Simulation summary

Cd2Mg2CsAs3 (P4mm), V_Cd (q = 0) defect, 32-atom cell; HSE06; theoretical largest energy gap near the Fermi level: 1.474 eV; theoretical energy gap between occupied and unoccupied states: 0.000 eV
Ag2CdSnS2Se2 (Fmm2), As substituting for S, 1 in 8; TPSS (remark: doubtful: it includes the strain energy of another functional's geometry); substitutional energy: 1.33 eV
Mn4N (tetramanganese nitride) (Pm-3m), Bi_Mn defect (12-fold site), 12.5% Bi; LDA; DOS near EF (about ±0.4 eV): 0.933 states/eV per atom; DOS spin polarization near EF: 23.66 %; total magnetization of the cell: 0.499 μB; largest local magnetic moment (spin contribution): 2.705 μB
Mg5Rh6Bi (C2/m), neutral Mg vacancy (site 1 of 3), 36-atom cell, from the pure elements; HSE06 (remark: doubtful: it includes the strain energy of another functional's geometry); defect formation enthalpy ΔHf: 3.60 eV
Cu2GeS3 (copper germanium sulfide) (Imm2), (100)-oriented surface, 9.4 Å film; HSE06; theoretical VBM–CBM gap: 1.00 eV; vs measured: bulk Cu2GeS3 (Cc): band gap 1.59 eV (exciton photoluminescence)
(100) ZnTl2SiTe4 surface (I-42m), 16.7 Å film; r2SCAN; CBM depth below vacuum: 4.67 eV
RuGaF6 (R-3), neutral Ru vacancy, 32-atom cell, from the pure elements; HSE06 (remark: doubtful: it includes the strain energy of another functional's geometry); defect formation enthalpy ΔHf: 5.15 eV
Cs2WBr6 (Fm-3m); PBEsol; average volume per atom: 32.5 A^3/atom; vs measured: volume 34.34 Å³/atom (diffraction)
KMnF3 (potassium manganese fluoride) (P2_1/m), (001)-oriented surface, 8.8 Å film; r2SCAN (remark: not the ground state); valence band maximum below the vacuum level: 4.26 eV
Mo3NbSe6Te2 (P3m1), V_Mo (q = 0) defect (site 2 of 3), 36-atom cell, from the pure elements; MS-B86bl (remark: doubtful: it includes the strain energy of another functional's geometry); defect formation enthalpy ΔHf: 4.02 eV
2H-MoSSe (P6_3mc), free-standing 2D crystal, 1 layer; rev-vdW-DF2 (remark: doubtful); CBM depth below vacuum: 4.59 eV
Mo2SSe2Te (P-6m2), Mo_Se (q = 0) defect (site 1 of 2), 36-atom cell, from the pure elements; N12 (remark: doubtful: it includes the strain energy of another functional's geometry); defect formation enthalpy ΔHf: 4.79 eV
(11-20) Os2SrO6 surface (P-31m), 10.6 Å film; r2SCAN+D3(BJ)-ATM (remark: doubtful: the gap is so narrow that the bands may be crossed or inverted); theoretical minimum direct band gap: 0.145 eV
W2MoS5Te (P3m1); r2SCAN+D3(BJ); lattice constant a: 3.226 Å; c: 19.03 Å
Al2O3 (alumina) (Pbcn), As_O defect (site 1 of 2), 1 in 24; SCAN+rVV10; total magnetization of the cell: 1 μB; largest local magnetic moment (spin contribution): 0.313 μB
Ta2Ti3Pt3 (Cmmm); rVV10; DOS near EF (about ±0.4 eV): 1.039 states/eV per atom